Simulation summary

Bi2RuAlO6 in #225, at 2 GPa by PBEsol => calculated band-gap energy 0.00 eV
CuSn2ZnO4 in P4mm, at 2 GPa by r2SCAN+rVV10 => average DOS within approximately ±0.2 eV of the Fermi level 0.200 states/eV per atom
Na2GeO2 in #19, at the lattice parameters of Na2SnO2 by PBEsol => arithmetic mean of the Voigt and Reuss shear moduli 18.88 GPa, Young's modulus (Voigt–Reuss–Hill average) 39.71 GPa, Hill-averaged Poisson ratio 0.052, vL (polycrystal) 3.613 km s⁻¹, polycrystalline shear wave velocity 2.484 km s⁻¹
FeCoPt2B4 in #6, +1.6% (100) biaxial strain, out-of-plane dimension fixed by MACE-MPA-0 (machine-learned potential) (remark: doubtful: it relaxed to a cell whose proportions differ from the given one's by over 8%) => strain energy 5.112 meV per atom, ⟨σ∥⟩ (tension positive) 4.937 GPa
TaW3Se4Te4 in #156 by LDA => average DOS within approximately ±0.4 eV of the Fermi level 0.219 states/eV per atom
Hf2Pb3C3Sn2 in #160, at 2 GPa by LDA => ΔV/V0 -1.977 %
Ca2ScVO6 in #87, +2% (001) biaxial strain, out-of-plane dimension fixed by LDA => strain energy 10.13 meV per atom, ⟨σ∥⟩ (tension positive) 7.100 GPa
Ga5BAs6 in P3m1 by PBEsol => E_form -0.15 eV atom⁻¹
Cu2ClI in P4mm by PBE+D3(BJ) => bulk modulus K 25 GPa
ordered Hf0.5Zr0.5C in #166, (0001) plane strained biaxially by +2% by PBE => average DOS within approximately ±0.2 eV of the Fermi level 0.146 states/eV per atom, strain energy 15.44 meV per atom, ⟨σ∥⟩ (tension positive) 9.327 GPa
Cu3Au-type Pt3In by r2SCAN => volume 16.2 Å^3/atom; vs experiment: volume = 15.86 Å³/atom (diffraction)
AuGaSe2 in #121 by PBE => E_form -0.05 eV atom⁻¹
cubic PbTiO3 by PBEsol => calculated band-gap energy 1.58 eV
Ruddlesden-Popper Sr2MnO4 by WC (remark: doubtful) => average DOS within approximately ±0.2 eV of the Fermi level 0.087 states/eV per atom, spin polarisation near the Fermi level 99.91 %
Ag5CuSn2 in Pm, -1.5% uniaxial strain along [100] by SevenNet-0 (machine-learned potential) => volume 18.6 Å^3/atom
TiMo2NbS8 in #156, (0001) plane strained biaxially by +2% by PBE+D3(BJ) => lattice constant a 3.286 angstrom, c lattice constant 23.64 angstrom, density ρ 4.426 g/cm^3, mean nearest-neighbour (NN) spacing 2.436 angstrom, minimum first-shell coordination distance d_min of S 2.418 angstrom, maximum first-shell bond length around sulfur 2.466 angstrom
RbNaH2O2 in #6, (001) plane strained biaxially by +1% by PBE => lattice constant a 4.339 angstrom, b-axis length 4.171 angstrom, c lattice constant 6.131 angstrom, density ρ 2.242 g/cm^3, mean nearest-neighbour (NN) spacing 1.507 angstrom, minimum first-shell coordination distance d_min of Rb 2.977 angstrom
fluorite-type BaF2 by PBE => volume 20.6 Å^3/atom; vs experiment: volume = 19.86 Å³/atom (diffraction)
Hf2SnSiO8 in I-4m2 by MACE-MPA-0 (machine-learned potential) => elastic stiffness coefficient c44 28.37 GPa, Hill-averaged Poisson ratio 0.378, vL (polycrystal) 6.142 km s⁻¹, polycrystalline shear wave velocity 2.718 km s⁻¹, Debye temperature from elastic constants 395.9 K
ordered Ge0.2Si0.8 in #160, uniaxially strained by -2% along [0001] by Tersoff (force field) => volume 20.3 Å^3/atom
SrSnS3 in #62, uniaxially strained by +3% along [100] by PBEsol => directional harmonic mean hole mass ⟨1/mh*⟩⁻¹ 0.813 m_e, strain energy 2.546 meV per atom, σ (uniaxial, tension positive) 1.236 GPa
K4Bi3 in #63 by PBE+D3(BJ) => calculated band-gap energy 0.00 eV
Sr2ZrNbO6 in #123 by r2SCAN => average DOS within approximately ±0.2 eV of the Fermi level 0.207 states/eV per atom
ordered Mo0.5W0.5B4 in #12 by PET-MAD-S 1.6 (machine-learned potential) => bulk modulus K 292 GPa